According to HSE06 hybrid DFT, FeIr7 (space group #225) (remark: not the ground state) has a net magnetic moment of 0.6 μB per atom.
According to r2SCAN+SOC, Cd5Y (space group #216) has a volume of 23 Å³ per atom.
At the DFT-LDA level, magnesium orthosilicate (Mg2SiO4) (space group #164) shows a volume of 10 Å³ per atom. Experimentally, Mg2SiO4 (Pnma) has a volume of 10.33 Å³/atom (298 K, diffraction).
According to r2SCAN meta-GGA, Ir2PtTi3 (space group #123) ((001) biaxial strain, ε = +1.2%) has a lattice constant a of 2.923 Å, a lattice constant c of 10.70 Å, a density of 13.14 g/cm³, a mean distance to the nearest neighbour of 2.711 Å, a shortest distance from Pt to its first shell of neighbours of 2.800 Å and a longest distance from Pt to its first shell of neighbours of 2.923 Å.
According to r2SCAN0, Ga2SSeTe2Zn (space group #1) ((100) biaxial strain, ε = -0.8%) has a computed band gap of 2.6 eV.
At the LDA+U level, AsCuGa2S2 (space group #119) shows a volume of 19 Å³ per atom.
According to DD-RSH-CAM, wurtzite-derived Mg2N3Sb (space group #36) has a computed smallest direct gap of 3.299 eV.
According to PBEsol+U, BaMnO6W (space group #149) (uniaxial strain ∥ [11-20]: +2%, transverse dimensions constant) has a largest spin moment on one atom of 3.138 μB.
At the PET-OMAD-S+D3(BJ) (machine-learned potential) level, TiSiC2 (space group P63mc) shows a shear modulus (Hill average) of 75.46 GPa, a Young's modulus (Hill average) of 199.6 GPa, an elastic constant C11 of 326.7 GPa, an elastic constant C12 of 110.7 GPa, an elastic constant C13 of 129.2 GPa and an elastic constant C33 of 294.0 GPa.
At the PET-MAD-S 1.6 (machine-learned potential) level, Ga2SbTe3Se (space group Cm) (remark: doubtful: the cell and its end members may not have kept one structure) shows an energy of mixing from Ga2SbSe4 and Ga2SbTe4 in the I4/m structure of 2.646 meV/atom.
According to PBEsol+DMFT, NV2Zn (space group #166) has a largest lasting moment of a d shell in the paramagnet of 0.235 μB, a largest instantaneous moment of a d shell of 1.868 μB and a mass enhancement of the quasiparticles of 1.349.
According to DFT (PBEsol), EuIO4Sc2 (space group #123) has a volume of 16 Å³ per atom.
According to HSE06 hybrid DFT, Al2LaPt3 (space group #191) has a density of states within about 0.2 eV of the Fermi level of 0.292 states/eV per atom.
According to DFT (PBEsol), CuIrSc2 (space group #225) ((110) biaxial strain, ε = +1.6%) has a lowest optical phonon at the zone centre (negative if imaginary) of 91.17 cm⁻¹.
At the PET-OMat-S (machine-learned potential) level, Al2Ga2N3Sb (space group #156) (at 5 GPa) shows a volume of 14 Å³ per atom.
According to TM, AsRhTe (space group #198) has a volume of 19 Å³ per atom.
According to r2SCAN meta-GGA, HfInZnZr (space group #139) has a lowest optical phonon at the zone centre (negative if imaginary) of 68.15 cm⁻¹.
According to HSE06+D3(BJ), vanadium pentafluoride (VF5) (space group #9) (at 0.5 GPa) has a computed smallest direct gap of 5.451 eV.
According to optB88-vdW, Br2GeI4In2Pb (space group #8) (remark: doubtful: it includes the strain energy of another functional's geometry) has an energy of mixing from InGeI2Br and InPbI2Br in the Cm structure of 5.949 meV/atom.
According to Stillinger-Weber (force field), CdHg4Te5 (space group Imm2) has a lowest optical phonon at the zone centre (negative if imaginary) of 33.13 cm⁻¹.
According to HSE06 hybrid DFT, Ir3V (space group #221) (remark: doubtful: it includes the strain energy of another functional's geometry) has an energy relative to the P63/mmc structure of 16.76 meV/atom.
At the r2SCAN+D3(BJ) level, HfSSe3Sn (space group #156) shows a formation energy of -1.0 eV per atom.
At the SevenNet-0 (machine-learned potential) level, Ba3Mg4O7 (space group #71) (remark: without LO-TO splitting) shows a highest zone-center phonon frequency of 594 cm⁻¹.
At the WC level, As3Bi2Sb4Se3 (space group #2) shows a density of states within about 0.4 eV of the Fermi level of 0.457 states/eV per atom.
According to HSE06 hybrid DFT, ScLaPt2Al2 (space group P-3m1) (at 8 GPa) has a volume of 19 Å³ per atom.
At the DFT (PBEsol) level, ordered Mg0.625Cd0.125Zn0.25O (space group #123) (at 10 GPa) shows a lowest optical phonon at the zone centre (negative if imaginary) of 72.45 cm⁻¹.
According to DFT (PBEsol), PtZnSi (space group F-43m) has an elastic Debye temperature of 155.8 K.
At the WC level, Zr2RuPd (space group Fm-3m) shows a formation energy of -0.6 eV per atom.
According to HISS, BeHg3S4 (space group #121) has an elastic Debye temperature of 236.4 K.
At the r2SCAN meta-GGA level, Cd4S5Sn (space group #139) (in the unit cell of Pb4SnS5) shows a density of states within about 0.2 eV of the Fermi level of 0.074 states/eV per atom.
At the DFT (PBEsol) level, ordered Ba0.5Ca0.5Te (space group #123) shows a volume of 37 Å³ per atom.
At the DFT (PBEsol) level, AgSn2Ti6 (space group #189) shows a lowest optical phonon at the zone centre (negative if imaginary) of 96.19 cm⁻¹.